DFT results

crystal	symmetry	system	method	remark	result	experimental value
HInO2	Pmn21	-1.5% uniaxial strain along [001]	PBEsol	-	lattice constant a 3.304 Å; lattice constant b 4.582 Å; lattice constant c 5.215 Å; density 6.217 g/cm³; mean distance to the nearest neighbour 1.429 Å; shortest distance from O to its first shell of neighbours 1.087 Å	HInO2 (Pmn21): a = 3.27, b = 4.56, c = 5.26 Å (diffraction, on the paper's own axes); unstrained HInO2 (Pmn21): density = 6.25 g/cm³ (X-ray density)
HfTiO4	Pmmm	-0.75% uniaxial strain along [010]	PBE	doubtful	mean electron mass 1.01 m_e	-
Ba2HfO6Zr	P4/mmm	initial structure: P4mm	PBE	-	energy of formation -3.3 eV/atom	-
silicon carbide (SiC)	P3m1	-	LDA (VWN)	-	density of states within about 0.2 eV of the Fermi level 0.179 states/eV per atom	-
BiGaMn2Pt2	R3m	FM ordering	PBE	-	net moment 1.3 μB/atom	-
AsGa3Sb2	Imm2	-	PBE	-	density 5.243 g/cm³; mean distance to the nearest neighbour 2.563 Å; lattice constant a 4.292 Å; lattice constant b 12.86 Å; lattice constant c 6.055 Å; mean distance from the Sb site to its 4 nearest neighbours 2.679 Å	-
CoF4Pd	Cmmm	(001) biaxial strain, ε = +1.5%	PBE	-	lattice constant a 7.087 Å; lattice constant b 7.136 Å; density 5.003 g/cm³; mean distance to the nearest neighbour 2.045 Å; longest distance from F to its first shell of neighbours 2.258 Å; strain normal to the (001) plane -1.647 %	-
N3Nb2Ti	P2/m	-	PET-OMat-S (machine-learned potential)	-	energy of formation -1.2 eV/atom	-
Cu2InGaSe4	I-4	-	vdW-DF	-	volume 26 Å³/atom	-
GeSi5W3	Cm	-1.5% uniaxial strain parallel to [010]	revTPSS	doubtful	density of states within about 0.2 eV of the Fermi level 0.093 states/eV per atom	-
BiHf2LiO6	P4/mmm	in the unit cell of LiBiTi2O6	PBE	-	theoretical band gap 2.4 eV	-
Al4P3As	R3m	+6.75% shear strain between [1-100] and [0001]	GW (G0W0 from PBEsol)	-	theoretical smallest direct gap 2.601 eV	-
InGaAlN3	Cc	-	MACE-MPA-0 (machine-learned potential)	-	energy of formation -0.6 eV/atom	-
Al5Co2Ir3	C2/m	-	PET-OMat-S (machine-learned potential)	-	shear modulus (Hill average) 91.54 GPa; Young's modulus (Hill average) 238.9 GPa; Poisson's ratio (Hill average) 0.305; longitudinal speed of sound in a polycrystal 5.544 km/s; transverse speed of sound in a polycrystal 2.937 km/s; elastic Debye temperature 415.9 K	-
GeO8Si2Sn	P2/m	-	PBE	-	lattice constant a 4.440 Å; lattice constant b 2.892 Å; lattice constant c 8.929 Å; density 5.439 g/cm³; mean distance to the nearest neighbour 1.844 Å; β of the conventional cell 90.91 °	-
zirconium nitride (ZrN)	Fm-3m	in the unit cell of TiN	PBEsol	-	elastic constant C44 126.6 GPa; Poisson's ratio (Hill average) 0.330; longitudinal speed of sound in a polycrystal 10.41 km/s; transverse speed of sound in a polycrystal 5.243 km/s; elastic Debye temperature 832.3 K	unstrained ZrN (B1, Fm-3m): Debye temperature = 515 K (calorimetric, computed per mole of metal atoms only, low-temperature specific heat)
CsCl-type RuSi	Pm-3m	-	PBE	-	bulk modulus 253 GPa	-
HfSTe	-	sheet, +0.5% biaxial strain in its plane	PBEsol	doubtful	density of states within about 0.2 eV of the Fermi level 0.177 states/eV per atom	-
SrSc2HfO6	P4/mmm	-	PBE	-	mean electron mass 0.65 m_e	-
CaO4Rh2	Fd-3m	-	PBE	-	volume 13 Å³/atom	CaO4Rh2 (Pnma): volume = 10.48 Å³/atom (diffraction)
CaI2	Pnnm	-	PBEsol	-	lattice constant a 7.008 Å; lattice constant b 7.483 Å; lattice constant c 4.550 Å; density 4.090 g/cm³; mean distance to the nearest neighbour 3.088 Å; shortest distance from I to its first shell of neighbours 3.088 Å	CaI2 (P-3m1): density = 3.96 g/cm³ (288 to 298 K)
GaO6Sc3	R32	R32 site ordering, fraction of unlike pairs = 50%	MACE-MPA-0 (machine-learned potential)	-	volume 11 Å³/atom	-
Hg2SeTe	R3m	+3% biaxial strain in the (10-10) plane	Stillinger-Weber (force field)	-	volume 32 Å³/atom	-
Ge3S2Se	P-3m1	-	r2SCAN	-	bulk modulus 66 GPa	-